Computed values

Neutral antisite Nb on the Pd sublattice (site 1 of 5) in Al1 Nb1 Pd14 (P4/mmm, no. 123) (32-atom cell, μi = μi(pure element)) was studied in r2SCAN+SOC (remark: doubtful: it includes the strain energy of another functional's geometry), where its E_form equals -2.17 eV.
Within PET-OMat-S (machine-learned potential), Tl substituting for In in Cu2InAlSe4 (I-42m) (1 in 4) is found to have a substitution energy E_sub of 0.83 eV.
Within DFT (r2SCAN), the (100) surface plane of F1 O1 Pu1 (P4/nmm, no. 129) (9.8 Å thick) is found to have a conduction band minimum below the vacuum level of 1.78 eV.
Li2ScInTe4 (Fdd2) was studied in HISS+SOC (remark: doubtful: it includes the strain energy of another functional's geometry), where its mixing enthalpy with respect to Pnnm LiScTe2 and Pnnm LiInTe2 equals 13.86 meV atom⁻¹.
Within DFT-PBEsol, Tl replacing Sn in a sheet of P1 S3 Sn1 (25% Tl substitution) (remark: doubtful) is found to have a work function Φ of 5.45 eV.
Within hybrid DFT (HSE06), the (10-10) surface plane of Al3 Fe1 Sn2 Y3 (P-62m, no. 189) (6.2 Å thick) is found to have a calculated energy gap of 0.00 eV.
Within r2SCAN+rVV10, P replacing Se (site 2 of 6) in Hf1 Pt3 Se6 Te2 (P3m1, no. 156) (substituted fraction x = 1/18) is found to have an electronic density of states near the Fermi level (within about 0.4 eV) of 0.274 states/eV per atom.
Within SOGGA, neutral antisite Sn on the Au sublattice (4-fold site) in Al1 Au2 Ba1 Sn1 (P4/nmm, no. 129) (calculated in a cell of 30 atoms) (remark: doubtful: a label or description may not fit the structure that was computed) is found to have an electronic density of states near the Fermi level (within about 0.4 eV) of 0.460 states/eV per atom.
The (11-20) surface plane of C2 In1 P1 Ti4 (P-6m2, no. 187) (4.7 Å thick) was studied in DFT (r2SCAN), where its ⟨dNN⟩ equals 2.200 Å, its height difference between the highest and lowest nuclei in the film equals 3.765 Å and its minimum distance between any two atoms equals 1.980 Å.
Within DFT (r2SCAN), In replacing Ge in Ge1 S1 Y1 (I4/mmm, no. 139) (substituted fraction x = 1/10) is found to have a substitution energy E_sub of 0.15 eV.
Ba3FeNb2O9 (P-3m1) was studied in DFT-PBEsol, where its bulk elastic modulus equals 155 GPa.
Within DFT-PBEsol, Al4 As3 In1 P2 (Cm, no. 8) is found to have a formation energy of -0.43 eV/atom.
In experiments on O8 W2 Zr1 (P213), the band gap is 4.0 eV. Within hybrid DFT (HSE06), O8 W2 Zr1 (Pmn21, no. 31) is found to have a calculated maximum gap around the Fermi energy of 5.019 eV and a calculated energy gap between occupied and unoccupied states of 5.019 eV.
N substituting for O (site 3 of 4) in Bi2Fe4O9 (Pbam) (1 in 18) was studied in r2SCAN+rVV10 (remark: not the ground state), where its total magnetic moment per cell equals 37 Bohr magnetons and its largest local spin magnetic moment μ_spin equals 4.072 Bohr magnetons.
Within DFT-PBEsol, Ga3 La1 Ni1 (I-4m2, no. 119) is found to have a V/N of 18.1 Å³/atom.
Ag3 Au3 Ti4 (Cmmm, no. 65) was studied in N12 (remark: doubtful: it includes the strain energy of another functional's geometry), where its mixing enthalpy with respect to I4/mmm Ti2Au3 and I4/mmm Ti2Ag3 equals -23.18 meV atom⁻¹.
Mg1 Pd3 Sc2 (P-3m1, no. 164) was studied in vdW-DF3-opt1 (remark: doubtful: it includes the strain energy of another functional's geometry), where its formation energy equals -0.89 eV/atom.
The (11-20) surface plane of La1 P2 Sc1 (R-3m, no. 166) (11.9 Å thick) was studied in hybrid DFT (HSE06) (remark: doubtful: it includes the strain energy of another functional's geometry), where its E_surf equals 1.33 J m-2.
Within DFT-PBEsol, a neutral Ag-on-Pb antisite in Cs2AgPbCl6 (I4/m) (40-atom cell) is found to have an electronic density of states near the Fermi level (within about 0.4 eV) of 0.218 states/eV per atom.
Zr replacing Ti in In1 Nb1 Ti2 (Fm-3m, no. 225) (substituted fraction x = 1/16) was studied in rMS-RPBEl, where its electronic density of states near the Fermi level (within about 0.4 eV) equals 0.947 states/eV per atom.
A neutral As-on-Sc antisite (5-fold site) in Sc10As3Se3 (P-62m) (32-atom cell, from the pure elements) was studied in hybrid DFT (HSE06) (remark: doubtful: it includes the strain energy of another functional's geometry), where its E_form equals -0.19 eV.
The (101) surface plane of Ir4 Ti4 Zr5 (I4/m, no. 87) (7.9 Å thick) was studied in DFT (r2SCAN), where its electronic density of states near the Fermi level (within about 0.2 eV) equals 0.966 states/eV per atom.
Co3 Ru2 (C2/m, no. 12) was studied in PBEsol+DMFT, where its largest persistent d-electron local moment in the paramagnet equals 0.613 Bohr magnetons, its max. d-shell μ_inst equals 1.615 Bohr magnetons and its m*/m_band equals 1.797.
Within PBEsol+D3(BJ), Mg1 S2 Se1 Te1 Zn3 (Pm, no. 6) is found to have an electron band mass of 0.15 m_0.